{"formula": "HfZrNi4", "sg": "F-43m, cubic", "case": "neutral hafnium antisite on the zirconium site, 24 atoms/cell", "xc": "TM", "D(E) averaged from about 0.4 eV below to about 0.4 eV above EF [states/eV per atom]": 0.858}
{"formula": "TaRu3", "sg": "P6_3/mmc, hexagonal", "xc": "rVV10", "cell volume per atom [Å³ per atom]": 15.2}
{"formula": "W2RuPt", "sg": "I4/mmm, tetragonal", "xc": "DFT-HSE06", "D(E) averaged from about 0.2 eV below to about 0.2 eV above EF [states/eV per atom]": 0.342, "average electron speed at the Fermi level [10⁵ m/s]": 8.591}
{"formula": "Sn3TeSe3", "sg": "P2_1/m, monoclinic", "xc": "MACE-MPA-0 (machine-learned potential)", "remark": "without LO-TO splitting", "maximum zone-center phonon frequency (no LO-TO splitting) [cm^-1]": 170}
{"formula": "ScIn2Se4", "sg": "R-3m, rhombohedral", "case": "sheet, thickness 1 layer", "xc": "rev-vdW-DF2", "D(E) averaged from about 0.2 eV below to about 0.2 eV above EF [states/eV per atom]": 0.560}
{"formula": "BaLaTi2O6", "sg": "P4/mmm, tetragonal", "case": "neutral oxygen vacancy (site 2 of 3), 30 atoms/cell", "xc": "r2SCAN+D3(BJ)", "D(E) averaged from about 0.4 eV below to about 0.4 eV above EF [states/eV per atom]": 0.325}
{"formula": "GaAlO3", "sg": "Cm, monoclinic", "case": "chlorine substitutional on oxygen (site 1 of 9), substituted fraction x = 1/27", "xc": "DFT-HSE06", "remark": "doubtful: it includes the strain energy of another functional's geometry", "substitutional energy [eV]": 8.77}
{"formula": "tavorite-type LiPVO4F", "xc": "HSE12s", "computed maximum bandgap in the neighbourhood of the Fermi energy [eV]": 4.235, "computed electronic gap between occupied and empty levels [eV]": 4.235}
{"formula": "Lu4Zr3O12", "sg": "P-1, triclinic", "case": "neutral zirconium antisite on the lutetium site (site 1 of 2), vs. pure elements, 38 atoms/cell", "xc": "DFT-HSE06", "formation enthalpy [eV]": 2.06}
{"formula": "NiCdF6", "sg": "R-3, rhombohedral", "case": "neutral cadmium antisite on the nickel site, vs. pure elements, 32 atoms/cell", "xc": "DFT-HSE06", "remark": "doubtful: it includes the strain energy of another functional's geometry", "formation enthalpy [eV]": 3.98}
{"formula": "IrIn3", "sg": "Cmcm", "xc": "DFT-r2SCAN", "lattice parameter a [Å]": 3.999, "b-axis lattice constant [Å]": 9.610, "cell length c [Å]": 8.707}
{"formula": "FeSi-type RuGe", "measured": "band gap = 0.15 eV (B20 cubic, ceramic, electrical resistivity)", "xc": "HSE03", "computed maximum bandgap in the neighbourhood of the Fermi energy [eV]": 0.475, "computed electronic gap between occupied and empty levels [eV]": 0.475}
{"formula": "ZnMoO4", "case": "boron substitutional on zinc in a sheet, substituted fraction x = 1/6", "xc": "HISS", "computed maximum bandgap in the neighbourhood of the Fermi energy [eV]": 2.581, "computed electronic gap between occupied and empty levels [eV]": 2.128, "total magnetization of the cell [μ_B]": 1, "maximum site-projected spin moment [μ_B]": 0.531}
{"formula": "Fe2TiO5", "sg": "C2/c, monoclinic", "case": "zirconium substitutional on titanium, substituted fraction x = 1/4", "xc": "TM", "total magnetization of the cell [μ_B]": 0.002, "maximum site-projected spin moment [μ_B]": 3.782}
{"formula": "WCo2Pt (100) surface", "sg": "I-4m2, tetragonal", "case": "9.1 Å thick", "xc": "DFT-r2SCAN", "D(E) averaged from about 0.2 eV below to about 0.2 eV above EF [states/eV per atom]": 0.783, "spin polarisation in the vicinity of the Fermi level [%]": -11.50, "maximum site-projected spin moment [μ_B]": 1.947}
{"formula": "BaSn2O3", "sg": "C2/c", "case": "(110) surface, 15.0 Å film", "xc": "HISS+SOC", "computed lowest direct bandgap [eV]": 2.232}